Computed values

## monoclinic TiHfY2O7 in Cm, (010)-plane biaxial strain: -2%
DFT (PBE) results
directionally averaged hole effective mass (harmonic mean): 1.470 m_e
E_strained − E_unstrained: 6.498 meV/atom
mean biaxial stress (tension positive): -3.243 GPa

## CdZnSSe in P3m1
SCAN results
calculated min. direct gap: 0.966 eV
expt.: Cd0.5Zn0.5S0.5Se0.5 (wurtzite, P63mc): band gap = 2.43 eV (film, 300 K, optical transmission)

## rhombohedral AlInCdO4 in R3m
DFT (PBEsol) results
remark: without LO-TO splitting
maximum zone-center phonon frequency (no LO-TO splitting): 667 cm-1

## rhombohedral AlNi in R-3m, (0001)-plane biaxial strain: -0.8%
DFT-LDA results
remark: without LO-TO splitting
maximum zone-center phonon frequency (no LO-TO splitting): 374 cm-1

## hexagonal TaVC2 in P-6, P = 5 GPa
PET-MAD-S 1.6 (machine-learned potential) results
atomic volume: 10.7 Å³ per atom

## tetragonal Ni9PtFeMn in P4mm, sheared by +3% between the [001] and [110] axes
DFT (PBEsol) results
average nearest-neighbor distance: 2.450 Å
shortest Mn–neighbor distance in the first coordination shell: 2.454 Å
distance from manganese to the furthest atom in its first coordination sphere: 2.521 Å

## HfTiO4 in C2/m, +3% uniaxial strain along [010]
DFT (PBE) results
atomic volume: 13.1 Å³ per atom

## chalcopyrite ZnGeAs2 in I-42d, (001)-plane biaxial strain: +1.5%
HSE03 results
calculated bandgap: 0.70 eV
expt.: unstrained ZnGeAs2 (chalcopyrite, I-42d): band gap = 1.15 eV (300 K)

## TaSe2, isolated sheet, at the lattice parameters of TaS2
DFT (PBEsol) results
work function: 4.75 eV

## orthorhombic Ga2InPSb2 in Imm2
DFT (PBEsol) results
lattice parameter a: 4.245 Å
b: 4.281 Å
unit-cell edge length c: 18.10 Å
crystallographic density Dx: 5.338 g/cc
average nearest-neighbor distance: 2.561 Å
shortest In–neighbor distance in the first coordination shell: 2.576 Å

## TaNb5C2N4 in C2/m
DFT (PBE) results
atomic volume: 11.0 Å³ per atom

## HfWS3Se, isolated sheet
HSE06 hybrid DFT results
remark: doubtful: this k-mesh is coarse for a metal
work function: 6.27 eV

## α-FeNaO2 in R-3m
SevenNet-l3i5 (machine-learned potential) results
remark: not the ground state
atomic volume: 11.0 Å³ per atom
expt.: FeNaO2 (Pna21): volume = 13.60 Å³/atom (diffraction)

## monoclinic Mo3W5 in P2, P = 12 GPa
r2SCAN meta-GGA results
distance from molybdenum to the furthest atom in its first coordination sphere: 2.712 Å
relative volume variation: -3.611 %

## tetragonal RuTiSr2O6 in I4/m, (110)-plane biaxial strain: -2%
DFT (PBE) results
unit-cell edge length c: 7.730 Å
crystallographic density Dx: 5.855 g/cc
average nearest-neighbor distance: 2.091 Å
shortest O–neighbor distance in the first coordination shell: 1.916 Å
distance from oxygen to the furthest atom in its first coordination sphere: 2.001 Å
lattice strain perpendicular to the (110) planes: 1.404 %

## rutile-type RuO2, uniaxial [001] strain of -0.5%
DFT (PBEsol) results
average Poisson strain: 0.190 %